DFT results

Z phase (CrNTa), (100) biaxial strain, ε = -0.5% | r²SCAN (remark: without LO-TO splitting) | ω_max(Γ): 593 cm-1
Bi4Te4SeS in P2/m, on the lattice of Sn4Te4SeS | r²SCAN | calculated electronic band gap: 0.33 eV
trigonal BaO₈P₂Zr in No. 164 | r²SCAN | ρ: 3.823 g/cm³ | average nearest-neighbor distance ⟨d_NN⟩: 1.691 Å | unit-cell edge length a: 5.281 Å | c: 7.525 Å | average of the 6 shortest interatomic distances from the Zr site: 2.066 Å
tetragonal Cu₂MgS₄Si in No. 121 | HSE06 (remark: doubtful: it includes the strain energy of another functional's geometry) | formation energy: -0.84 eV atom⁻¹
monoclinic Ge₂PtSe₆ in No. 12 | rVV10 | formation energy: -0.21 eV atom⁻¹
monoclinic potassium copper oxide (K₅CuO₄) in No. 12 | HSE12s | calculated electronic band gap: 2.71 eV
rhombohedral AlHgSbTe in No. 160 | LDA | electron band mass: 0.04 m₀
tetragonal titanium tin oxide (TiSnO₄) in No. 109 | r²SCAN (remark: doubtful: two programs disagree under PBEsol) | ε_s: 98.7
tetragonal ordered InAs₀.₅P₀.₂₅Sb₀.₂₅ in No. 82 | r²SCAN | lowest optical phonon frequency at Γ (imaginary shown as negative): 52.21 cm-1
cubic SrCaAuAg intermetallic in No. 216 | PET-OMat-S (machine-learned potential) | compression modulus: 39 GPa
tetragonal indium manganese tin sulfide (In₂MnSnS₄) in No. 121 | HSE06 | orientationally averaged effective hole mass (harmonic average): 0.552 m₀ | maximum spin magnetic moment on a single atom: 4.489 Bohr magnetons
cubic niobium monoxide in No. 221, (110) biaxial strain, ε = +1% | HSE06 | calculated electronic band gap: 0.00 eV [experiment: unstrained NbO (NaCl type, Pm-3m): band gap = 0 eV (a metal, no gap)]
tetragonal TaAgGa₂ intermetallic in No. 123 | HSE06 | calculated electronic band gap: 0.00 eV
rhombohedral ordered Mg₀.₈Zn₀.₂O in No. 166 | SCAN | orientationally averaged effective hole mass (harmonic average): 1.237 m₀
cubic lanthanum aluminum bromide (LaAlBr₆) in No. 225 | HSE06 | lowest optical phonon frequency at Γ (imaginary shown as negative): -32.13 cm-1
monoclinic ordered Na₀.₅Li₁.₅BF₅ in No. 12, (001)-plane biaxial strain: +1%, cell clamped out of plane | HSE06 | average nearest-neighbor distance ⟨d_NN⟩: 1.621 Å | shortest bond length from F to its first coordination sphere: 1.391 Å | first-shell F bond distance (max.): 2.002 Å
tetragonal Ge₂PbSn₃ in No. 119 | rev-vdW-DF2 | cell volume per atom: 33.7 Å³/atom
AuAl2S3I in Cm | r²SCAN | cell volume per atom: 24.2 Å³/atom
orthorhombic La₂YMg intermetallic in No. 47 | r²SCAN | cell volume per atom: 33.3 Å³/atom
orthorhombic scandium molybdenum nitride (ScMoN₃) in No. 40 | SCAN+rVV10 | formation energy: -1.05 eV atom⁻¹
chalcopyrite MgSiP2 in I-42d, +1% uniaxial strain along [110] | BLYP | cell volume per atom: 22.0 Å³/atom [experiment: unstrained MgSiP2 (I-42d): volume = 20.65 Å³/atom (diffraction)]
rhombohedral NNiSY in No. 166 | r²SCAN | mean density of states in a window of roughly ±0.2 eV centred on E_F: 0.523 states/eV per atom
monoclinic ordered InP₀.₄As₀.₄Sb₀.₂ in No. 8 | PBEsol | formation energy: -0.16 eV atom⁻¹
tetragonal manganese(II) oxide in No. 131 | HSE06 (remark: not the ground state; doubtful) | cell volume per atom: 13.5 Å³/atom [experiment: MnO (Fm-3m): volume = 10.97 Å³/atom (diffraction)]